Simulation summary

Task: estimate the DD-RSH-CAM with spin-orbit coupling result for Cu2ZnIn2S5 (space group C2221).
Answer: calculated band gap 1.99 eV

Task: estimate the r²SCAN result for monoclinic neodymium orthoniobate.
Answer: shear modulus 49 GPa and Young's modulus 130 GPa

Q: What does r2SCAN+rVV10 give for Ge$_4$STe$_3$ (010) (space group P2/c)?
A: The surface energy is 0.33 J/m2.

Q: What does HSE06 give for C2S (Ca$_2$SiO$_4$) (space group Fd-3m)?
A: The net magnetic moment is 0.00 μB/atom.

Q: What does r²SCAN give for S-Al$_2$CuMg?
A: The shear modulus is 54 GPa and the Young's modulus is 135 GPa.

Q: What does HSE06 with spin-orbit coupling give for Ag$_2$GeHgSTe$_3$ (space group Cm)?
A: The excess of the least direct gap over the band gap by HSE06 with spin-orbit coupling is 0.00 eV and the narrowing of HSE06's band gap by spin-orbit coupling is 0.16 eV.

Q: What does HSE06 give for tristrontium diphosphide (Sr$_3$P$_2$) (space group R-3)?
A: The volume is 35.9 Å³/atom.

Task: estimate the r²SCAN result for ScMn$_6$Ga$_2$Ge$_4$ (scandium manganese gallium germanide) (space group P-6m2).
Answer: shear modulus 76 GPa and Young's modulus 179 GPa

Task: estimate the RPBE result for the (001) surface plane of Sr-Cd compound Sr$_5$Cd$_3$ (space group I4/mcm).
Answer: adsorption energy of H by RPBE -0.46 eV

Task: estimate the HSE06 result for Hg7Cd8ReTe8S8 (space group P1).
Answer: calculated band gap 0.75 eV

Q: What does r²SCAN give for the (111) surface plane of W-Mo compound W$_7$Mo$_5$ (space group Cmmm)?
A: The surface energy is 3.70 J/m2.

Q: What does r2SCAN+rVV10 give for K$_2$Tc$_3$S$_6$ (potassium technetium sulfide) (space group C2/c)?
A: The density is 4.00 g/cm³, the energy above competing phases is -85 meV/atom and the cohesive energy is 4.66 eV/atom.

Q: What does r²SCAN give for Y$_2$Ga$_3$Si (yttrium gallium silicide) (space group Pmm2)?
A: The shear modulus is 66 GPa and the Young's modulus is 159 GPa.

Task: estimate the r²SCAN result for gallium orthoarsenate (GaAsO$_4$) (space group C222$_1$).
Answer: volume 14.8 Å³/atom
In the lab, GaAsO4 (P3121) shows a volume of 13.61 Å³/atom (173 K, diffraction).

Task: estimate the r2SCAN+U result for Ca$_2$CrNbO$_6$ (calcium chromium niobium oxide) (space group P2$_1$/c).
Answer: bulk modulus 182 GPa

Q: What does r²SCAN give for Y$_6$AgS$_4$ (yttrium silver sulfide) (space group Cmcm)?
A: The density is 5.01 g/cm³, the energy above competing phases is -7 meV/atom, the cohesive energy is 5.32 eV/atom and the states at Fermi level is 0.50 per eV per atom.

Q: What does r2SCANh give for CaMg8Cd7O16 (space group P-1)?
A: The net magnetic moment is 0.00 μB/atom.

Task: estimate the r²SCAN result for Li2SnTeO6 (space group Pnn2).
Answer: depth of the self-trapped hole's level 2.12 eV and hole self-trapping energy 0.77 eV

Q: What does r²SCAN give for Zr$_2$Rh$_6$H (zirconium rhodium hydride) (space group Fm-3m)?
A: The bulk modulus is 233 GPa.

Task: estimate the rev-vdW-DF2 result for GaSSe (space group P2$_1$/c).
Answer: net magnetic moment 0.00 μB/atom

Q: What does r²SCAN give for ScRuGa2 (space group P21/m)?
A: The volume is 16.4 Å³/atom.

Q: What does r2SCAN+rVV10 give for the (110) surface plane of SrZr$_3$N$_4$ (strontium zirconium nitride) (space group Pm-3m)?
A: The surface energy is 1.14 J/m2.

Q: What does r2SCAN+rVV10 give for AgW$_7$Se$_{16}$ (silver tungsten selenide) (space group Cm)?
A: The bulk modulus is 44 GPa.

Task: estimate the r2SCAN+U result for FeMg$_{14}$O$_{32}$Si$_8$Zn (space group P-1) (remark: the magnetic order is undecided).
Answer: largest atomic moment 3.48 μB, magnetisation 0.08 T and lead of parallel spins over the best other order 0.0 meV per magnetic atom

Task: estimate the r²SCAN result for orthorhombic Ge$_5$Y$_3$.
Answer: formation energy -0.77 eV/atom

Task: estimate the r²SCAN result for the (001) surface plane of Tl$_2$Cu$_2$SnS$_4$ (thallium copper tin sulfide) (space group Ibam).
Answer: surface energy 0.16 J/m2

Q: What does HSE06 give for Pb$_2$Ti$_3$O$_8$ (lead titanium oxide) (space group C2/m)?
A: The net magnetic moment is 0.00 μB/atom.

Task: estimate the r²SCAN result for LiPd2Sn (space group Fm-3m).
Answer: bulk modulus 120 GPa

Q: What does the study of a defect (r2SCAN, along one configuration coordinate) give for Cu on Be's site in MgBeSn2P4 (space group I-4)?
A: The width of the defect's emission band at half its height, at 300 K is 0.18 eV.

Q: What does r2SCAN+D4 give for Mo$_2$Se$_3$Te (space group P3m1)?
A: The density is 7.02 g/cm³ and the energy above competing phases is 20 meV/atom.

Task: estimate the r2SCAN+rVV10 result for strontianite (strontium carbonate).
Answer: density 3.87 g/cm³, energy above competing phases -465 meV/atom and cohesive energy 6.15 eV/atom
As measured, it has a density of 3.8 g/cm³ (strontianite, specific gravity of mineral).

Q: What does PBEsol give for Ta$_3$Ge$_2$ (tantalum germanide) (space group P4/mbm)?
A: The formation energy is -0.35 eV/atom.